DFT-r2SCAN run on MoWIr4Ga2 (No. 123) finished: lattice parameter along the a axis = 4.011 Å, lattice parameter c = 7.139 Å, ρ = 17.17 g/cm^3, nearest-neighbor distance averaged over all atoms = 2.658 Å
DFT-PBEsol run on Sc2Te3 (scandium(III) telluride) (No. 70) finished: lattice parameter along the a axis = 8.143 Å, b = 11.53 Å, lattice parameter c = 24.36 Å, ρ = 5.493 g/cm^3, nearest-neighbor distance averaged over all atoms = 2.886 Å; vs lab value: a = 8.222, b = 11.629, c = 24.608 Å (298 K, diffraction, on the paper's own axes); Sc2Te3 (phase not stated): density 5.29 g/cm³
DFT-r2SCAN run on ordered Mg0.5Zn0.5O (No. 156), under uniaxial strain of -3% in the [11-20] direction finished: lattice parameter along the a axis = 3.265 Å, lattice parameter c = 5.180 Å, ρ = 4.315 g/cm^3, nearest-neighbor distance averaged over all atoms = 1.963 Å, shortest Mg–neighbor distance in the first coordination shell = 1.952 Å, longest Mg bond length in the first coordination shell = 1.975 Å
DFT-r2SCAN run on HfCo2P2 (No. 164) finished: lattice parameter along the a axis = 3.648 Å, lattice parameter c = 5.918 Å, ρ = 8.723 g/cm^3, nearest-neighbor distance averaged over all atoms = 2.265 Å
DFT-r2SCAN run on Ru2RhAl3 (No. 123) finished: lattice parameter along the a axis = 2.977 Å, lattice parameter c = 8.963 Å, ρ = 8.070 g/cm^3, nearest-neighbor distance averaged over all atoms = 2.570 Å
DFT-HSE06 run on hexagonal chromium disilicide, -0.75% biaxial strain parallel to (0001) finished: lattice parameter along the a axis = 4.314 Å, lattice parameter c = 6.301 Å, ρ = 5.305 g/cm^3, nearest-neighbor distance averaged over all atoms = 2.441 Å, shortest Cr–neighbor distance in the first coordination shell = 2.443 Å, longest Cr bond length in the first coordination shell = 2.495 Å; vs lab value: unstrained CrSi2 (C40, P6222): density 4910 kg/m³, or 4.91 g/cm³; unstrained CrSi2 (P6222): a = 4.422 Å
DFT-r2SCAN run on Ta2Ir (No. 139), under uniaxial strain of -1% in the [001] direction finished: lattice parameter along the a axis = 2.901 Å, lattice parameter c = 11.99 Å, ρ = 18.24 g/cm^3, nearest-neighbor distance averaged over all atoms = 2.780 Å, shortest Ir–neighbor distance in the first coordination shell = 2.780 Å, longest Ir bond length in the first coordination shell = 2.901 Å
r2SCAN+rVV10 run on HfSTe (R-3m), at 4 GPa finished: lattice parameter along the a axis = 3.717 Å, lattice parameter c = 36.54 Å, ρ = 7.705 g/cm^3, nearest-neighbor distance averaged over all atoms = 2.626 Å, shortest Hf–neighbor distance in the first coordination shell = 2.510 Å, longest Hf bond length in the first coordination shell = 2.510 Å
DFT-r2SCAN run on InGa3N2As2 (R3m), at 8 GPa (remark: doubtful: the cell's symmetry or starting geometry may have kept it from a lower structure) finished: lattice parameter along the a axis = 3.547 Å, lattice parameter c = 36.55 Å, ρ = 6.279 g/cm^3, nearest-neighbor distance averaged over all atoms = 2.136 Å, shortest In–neighbor distance in the first coordination shell = 2.114 Å, longest In bond length in the first coordination shell = 2.114 Å
DFT-r2SCAN run on RhN2 (rhodium pernitride) (No. 58) finished: lattice parameter along the a axis = 4.015 Å, b = 4.868 Å, lattice parameter c = 2.823 Å, ρ = 7.878 g/cm^3, nearest-neighbor distance averaged over all atoms = 1.561 Å, shortest N–neighbor distance in the first coordination shell = 1.303 Å; vs lab value: a = 3.982, b = 4.858, c = 2.834 Å (on the paper's own axes)
DFT-PBEsol run on MgRhCo2C (No. 123) finished: lattice parameter along the a axis = 3.749 Å, lattice parameter c = 4.002 Å, ρ = 7.588 g/cm^3, nearest-neighbor distance averaged over all atoms = 2.055 Å
DFT-r2SCAN run on RuPt2NiAl4 (No. 65), +2% biaxial strain parallel to (010) finished: lattice parameter along the a axis = 5.853 Å, b = 11.76 Å, lattice parameter c = 3.132 Å, ρ = 10.13 g/cm^3, nearest-neighbor distance averaged over all atoms = 2.564 Å, shortest Ru–neighbor distance in the first coordination shell = 2.568 Å
DFT-r2SCAN run on Rb2K2Zn2SiGe (No. 8) finished: lattice parameter along the a axis = 7.849 Å, b = 10.70 Å, lattice parameter c = 6.224 Å, ρ = 3.055 g/cm^3, nearest-neighbor distance averaged over all atoms = 2.971 Å
HSE06+D3 run on LiAg2PCl6 (No. 146) finished: lattice parameter along the a axis = 7.132 Å, lattice parameter c = 22.55 Å, ρ = 2.339 g/cm^3, nearest-neighbor distance averaged over all atoms = 2.203 Å, shortest Cl–neighbor distance in the first coordination shell = 2.023 Å, longest Cl bond length in the first coordination shell = 2.562 Å
DFT-r2SCAN run on CuAgBiF8 (No. 8), under uniaxial strain of -1.5% in the [100] direction finished: lattice parameter along the a axis = 9.142 Å, b = 7.153 Å, lattice parameter c = 4.941 Å, ρ = 5.554 g/cm^3, nearest-neighbor distance averaged over all atoms = 1.956 Å, shortest F–neighbor distance in the first coordination shell = 1.848 Å
r2SCAN+rVV10 run on SnGe3Se3Te (No. 6) finished: lattice parameter along the a axis = 4.727 Å, b = 3.949 Å, lattice parameter c = 11.12 Å, ρ = 5.610 g/cm^3, nearest-neighbor distance averaged over all atoms = 2.620 Å, β angle of the conventional unit cell = 90.53 °
HSE06+D3 run on fcc argon (No. 225), at 3 gigapascals finished: lattice parameter along the a axis = 4.863 Å, ρ = 2.308 g/cm^3, nearest-neighbor distance averaged over all atoms = 3.438 Å, shortest Ar–neighbor distance in the first coordination shell = 3.438 Å, longest Ar bond length in the first coordination shell = 3.438 Å, dilatation ΔV/V = -32.40 %; vs lab value: Ar (fcc, Fm-3m) at ambient pressure: a = 5.31 Å (lower-temperature entry of two), density 1.623 g/cm³ (low temperature)
DFT-PBEsol run on Pt2Ni2GeSi (No. 99) finished: lattice parameter along the a axis = 3.575 Å, lattice parameter c = 6.091 Å, ρ = 12.98 g/cm^3, nearest-neighbor distance averaged over all atoms = 2.340 Å
DFT-HSE06 run on BaBiSe2F (No. 129), under uniaxial strain of +1.5% in the [110] direction finished: lattice parameter along the a axis = 4.287 Å, lattice parameter c = 14.89 Å, ρ = 6.351 g/cm^3, nearest-neighbor distance averaged over all atoms = 2.706 Å, shortest F–neighbor distance in the first coordination shell = 2.650 Å, longest F bond length in the first coordination shell = 2.650 Å
HSE06+D3 run on As2SO2 (No. 5) finished: lattice parameter along the a axis = 9.996 Å, b = 4.465 Å, lattice parameter c = 5.053 Å, ρ = 3.498 g/cm^3, nearest-neighbor distance averaged over all atoms = 1.887 Å, β angle of the conventional unit cell = 115.8 °
DFT-HSE06 run on Y2Zr2O7 (Fd-3m) finished: lattice parameter along the a axis = 10.47 Å, ρ = 5.466 g/cm^3, nearest-neighbor distance averaged over all atoms = 2.128 Å, shortest Y–neighbor distance in the first coordination shell = 2.267 Å, longest Y bond length in the first coordination shell = 2.499 Å
DFT-r2SCAN run on Sn2Ge5Te7 (R-3m) finished: lattice parameter along the a axis = 4.297 Å, lattice parameter c = 73.96 Å, ρ = 6.291 g/cm^3, nearest-neighbor distance averaged over all atoms = 3.022 Å, shortest Ge–neighbor distance in the first coordination shell = 2.997 Å, longest Ge bond length in the first coordination shell = 3.006 Å
DFT-r2SCAN run on ordered Ge1.5Si1.5C (No. 6), +1% biaxial strain parallel to (001) finished: lattice parameter along the a axis = 6.008 Å, b = 3.549 Å, lattice parameter c = 6.162 Å, ρ = 4.123 g/cm^3, nearest-neighbor distance averaged over all atoms = 1.997 Å, shortest C–neighbor distance in the first coordination shell = 1.580 Å
DFT-PBEsol run on ScFe2Ga4 (No. 139), at 8 gigapascals finished: lattice parameter along the a axis = 6.184 Å, lattice parameter c = 4.881 Å, ρ = 7.748 g/cm^3, nearest-neighbor distance averaged over all atoms = 2.485 Å, shortest Fe–neighbor distance in the first coordination shell = 2.441 Å, longest Fe bond length in the first coordination shell = 2.542 Å